* InIrP in F-43m, cubic: PET-MAD-S 1.6 (machine-learned potential) (remark: without LO-TO splitting) maximum zone-center phonon frequency (no LO-TO splitting) 200 cm^-1
* Sr2ZrGeO6 in Fm-3m: r²SCAN average volume per atom 12.4 A^3/atom
* Ga<sub>2</sub>InAsSb<sub>2</sub> in Cm, monoclinic: MACE-MPA-0+D3(BJ) (machine-learned potential) formation energy per atom -0.11 eV per atom
* In<sub>6</sub>AsPO<sub>8</sub> in P23, cubic: SevenNet-0 (machine-learned potential) (remark: without LO-TO splitting) maximum zone-center phonon frequency (no LO-TO splitting) 836 cm^-1
* NbTiGe<sub>2</sub> in Cmmm, orthorhombic, at 5 GPa: GGA-PBE electronic density of states near the Fermi level (within about 0.2 eV) 0.527 states/eV per atom, mean Fermi velocity ⟨v<sub>F</sub>⟩ 4.202 10⁵ m/s
* Hf<sub>2</sub>LuNaO<sub>6</sub> in Pmm2, orthorhombic: GGA-PBE (remark: doubtful) directional harmonic mean hole mass ⟨1/m<sub>h</sub>*⟩⁻¹ 1.619 mₑ
* Sn3ZnO4 in Fmm2: DFT-LDA average volume per atom 16.4 A^3/atom
* TiSi<sub>2</sub>O<sub>6</sub> in C222, orthorhombic, +2% uniaxial strain along [100]: HSE calculated smallest direct gap 6.106 eV
* NiAs-type MnSe in P63/mmc: GGA-PBE average volume per atom 19.1 A^3/atom; vs observed: MnSe (P63mc): volume = 24.70 Å³/atom (diffraction)
* CdP<sub>2</sub>SnS<sub>6</sub> in R3, rhombohedral: rev-vdW-DF2 length of lattice vector a 6.430 angstrom, c 19.32 angstrom, density 3.495 g/cm³, average nearest-neighbor distance 2.205 angstrom
* Ga<sub>2</sub>InSb<sub>3</sub> in Cm, monoclinic: PET-MAD-S 1.6+D3(BJ) (machine-learned potential) min. optical phonon freq. at Γ (imag. as negative) 39.34 cm^-1
* CaCu5-type Co<sub>5</sub>La: GGA-PBE electronic density of states near the Fermi level (within about 0.2 eV) 1.676 states/eV per atom, spin polarization around the Fermi energy -81.14 %, highest spin magnetic moment among all atomic sites 1.497 μ_B; vs observed: ordered moment = 1.76 μB (for Co, 293 K, time-of-flight neutron powder diffraction)
* beta-GaS in P63/mmc, +3% biaxial strain in the (0001) plane: PBE+D3(BJ) average volume per atom 22.4 A^3/atom; vs observed: unstrained GaS (P63/mmc): volume = 21.57 Å³/atom (diffraction)
* MoCrN<sub>2</sub> in P3m1, trigonal: r2SCAN+rVV10 electronic density of states near the Fermi level (within about 0.2 eV) 0.498 states/eV per atom, spin polarization around the Fermi energy 35.92 %, highest spin magnetic moment among all atomic sites 2.031 μ_B
* SnZnS<sub>3</sub> in R-3, rhombohedral: PET-OMat-S+D3(BJ) (machine-learned potential) min. optical phonon freq. at Γ (imag. as negative) 64.24 cm^-1
* Pb<sub>3</sub>Si in R3m, rhombohedral: TPSS formation energy per atom 0.50 eV per atom